{"compound": "Ca2O5Ru", "space_group": "C2, No. 5", "method": "r2SCAN meta-GGA", "average volume per atom [Å3/atom]": 12}
{"compound": "Ta2ON2", "space_group": "P-4m2", "method": "r2SCAN meta-GGA", "average volume per atom [Å3/atom]": 10}
{"compound": "BaCu2Si2O7", "space_group": "Pnma", "experiment": "volume = 13.04 Å³/atom (diffraction)", "method": "r2SCAN meta-GGA", "average volume per atom [Å3/atom]": 13}
{"compound": "HfMg4N4", "space_group": "C2/c, No. 15", "method": "r2SCAN meta-GGA", "average volume per atom [Å3/atom]": 12}
{"compound": "Sc2Te5W", "space_group": "P-1, No. 2", "method": "r²SCAN+rVV10", "average volume per atom [Å3/atom]": 29}
{"compound": "O6RuV2", "space_group": "P21/c, No. 14", "method": "r²SCAN+U+rVV10", "average volume per atom [Å3/atom]": 10}
{"compound": "RbLiCl2", "space_group": "C2/c", "method": "PBE0", "average volume per atom [Å3/atom]": 28}
{"compound": "Cu3Sb2", "space_group": "I4/mmm", "method": "r²SCAN+rVV10", "average volume per atom [Å3/atom]": 17}
{"compound": "AsGa2Ni3", "space_group": "Pmn21, No. 31", "method": "r2SCAN meta-GGA", "average volume per atom [Å3/atom]": 13}
{"compound": "CoCuIn2Se5", "space_group": "Pm, No. 6", "method": "r²SCAN+rVV10", "average volume per atom [Å3/atom]": 24}
{"compound": "Co2Mn5S8", "space_group": "Cm", "method": "r2SCAN meta-GGA", "average volume per atom [Å3/atom]": 21}
{"compound": "RbAlSiTe4", "space_group": "I222", "method": "r2SCAN meta-GGA", "average volume per atom [Å3/atom]": 39}
{"compound": "Na7AgPd4Te7Se", "space_group": "Cm", "method": "r²SCAN+rVV10", "average volume per atom [Å3/atom]": 26}
{"compound": "CrFeO10Si2Ti2", "space_group": "C2, No. 5", "method": "r²SCAN+U", "average volume per atom [Å3/atom]": 11}
{"compound": "YMoSbO7", "space_group": "P63mc", "method": "r²SCAN+rVV10", "average volume per atom [Å3/atom]": 16}
{"compound": "As2Se3Y4", "space_group": "Cc, No. 9", "method": "r²SCAN+rVV10", "average volume per atom [Å3/atom]": 27}
{"compound": "GaTiN", "space_group": "P3m1", "method": "r2SCAN meta-GGA", "average volume per atom [Å3/atom]": 13}
{"compound": "Sn2C", "space_group": "P-6m2", "system": "no spin", "method": "r2SCAN meta-GGA", "average volume per atom [Å3/atom]": 28}
{"compound": "S5Sb2Si", "space_group": "P2/c, No. 13", "method": "r²SCAN+rVV10", "average volume per atom [Å3/atom]": 27}
{"compound": "BiMnO3", "space_group": "R3, No. 146", "method": "r²SCAN+U", "average volume per atom [Å3/atom]": 12}
{"compound": "Al6CuMn6Ru16SiV2", "space_group": "Fm-3m, No. 225", "method": "r2SCAN meta-GGA", "average volume per atom [Å3/atom]": 13}
{"compound": "Bi2CMg5", "space_group": "C2/m, No. 12", "method": "r²SCAN+rVV10", "average volume per atom [Å3/atom]": 24}
{"compound": "NiS6Sb2Sn", "space_group": "C2/m, No. 12", "method": "r²SCAN+rVV10", "average volume per atom [Å3/atom]": 21}
{"compound": "Ga3Te2", "space_group": "P3m1", "method": "r²SCAN+rVV10", "average volume per atom [Å3/atom]": 29}
{"compound": "MgNb2O6", "space_group": "P212121, No. 19", "system": "spin-unpolarized", "experiment": "MgNb2O6 (Pbcn): volume = 11.31 Å³/atom (diffraction)", "method": "r2SCAN meta-GGA", "average volume per atom [Å3/atom]": 11}
{"compound": "Bi2O5S", "space_group": "C2, No. 5", "method": "r²SCAN+rVV10", "average volume per atom [Å3/atom]": 14}
{"compound": "ClF3Tc", "space_group": "P-1, No. 2", "method": "r²SCAN+rVV10", "average volume per atom [Å3/atom]": 16}
{"compound": "Mo5P3", "space_group": "P63/m, No. 176", "method": "r²SCAN+rVV10", "average volume per atom [Å3/atom]": 14}
{"compound": "CoGeNi", "space_group": "Pnma, No. 62", "method": "r2SCAN meta-GGA", "average volume per atom [Å3/atom]": 12}
{"compound": "Bi2Mg3", "space_group": "R-3, No. 148", "method": "r2SCAN meta-GGA", "average volume per atom [Å3/atom]": 32}
{"compound": "CGaMn2", "space_group": "P63/mmc, No. 194", "method": "r2SCAN meta-GGA", "average volume per atom [Å3/atom]": 11}
{"compound": "Gd4O5", "space_group": "Immm, No. 71", "method": "r2SCAN meta-GGA", "average volume per atom [Å3/atom]": 14}